First-principles data

With GGA-PBE, we obtain for rhombohedral cadmium mercury telluride (Cd6HgTe7) (space group No. 160) (-3% axial strain in the [0001] direction) an average volume per atom of 36.0 Å³ per atom.
Calculations on orthorhombic calcium lead zirconium oxide (CaPbZr2O6) (space group No. 25) with GGA-PBE yield an average volume per atom of 14.8 Å³ per atom.
With GFN1-xTB (tight binding), we obtain for SnGe (space group F-43m) an average volume per atom of 28.3 Å³ per atom.
Experimentally, unstrained Hg6Si2O7 (C2/m) has a volume of 16.74 Å³/atom (diffraction). Calculations on edgarbaileyite (Hg6Si2O7) ((010) biaxial strain, ε = -2%) with MACE-MPA-0 (machine-learned potential) yield an average volume per atom of 18.4 Å³ per atom.
With LDA, we obtain for monoclinic CuSbCl4 (space group No. 12) an average volume per atom of 21.7 Å³ per atom.
Calculations on Y6AlC2Pb (space group P4/mmm) (-1% biaxial strain in the (001) plane) with WC yield an average volume per atom of 22.3 Å³ per atom.
Calculations on rhombohedral scandium indium gallium oxide (ScIn2GaO6) (space group No. 146) with MACE-MPA-0 (machine-learned potential) yield an average volume per atom of 12.1 Å³ per atom.
With r²SCAN, we obtain for rhombohedral sodium bismuth sulfide (NaBiS2) (space group No. 166) (+1% axial strain in the [11-20] direction) an average volume per atom of 24.0 Å³ per atom.
With LDA, we obtain for B2 RuSi an average volume per atom of 12.2 Å³ per atom.
Calculations on monoclinic cobalt platinum nickel silicide (CoPtNi2Si4) (space group No. 6) ((010) biaxial strain, ε = +2%) with GGA-PBE yield an average volume per atom of 13.0 Å³ per atom.
With SevenNet-0 (machine-learned potential), we obtain for tetragonal barium scandium niobium oxide (Ba2ScNbO6) (space group No. 123) (+1% axial strain in the [110] direction) an average volume per atom of 14.6 Å³ per atom.
Calculations on orthorhombic Cs4Si3Se3 (space group No. 42) with r²SCAN yield an average volume per atom of 38.3 Å³ per atom.
In experiments on unstrained SnS (Pnma), the volume is 24.54 Å³/atom (diffraction). With GGA-PBEsol, we obtain for orthorhombic tin sulfide (SnS) (space group No. 62) ((010) biaxial strain, ε = -2.4%) an average volume per atom of 22.7 Å³ per atom.
Calculations on rhombohedral tantalum tungsten carbide (TaWC2) (space group No. 166) with GGA-PBEsol yield an average volume per atom of 10.6 Å³ per atom.
Measurements on CaFCl (P4/nmm) find a volume of 17.23 Å³/atom (diffraction). With r²SCAN, we obtain for rorisite (CaFCl) (space group No. 129) an average volume per atom of 17.1 Å³ per atom.
Calculations on TiTaNb2Ru8 (space group R3m) with GGA-PBEsol yield an average volume per atom of 15.1 Å³ per atom.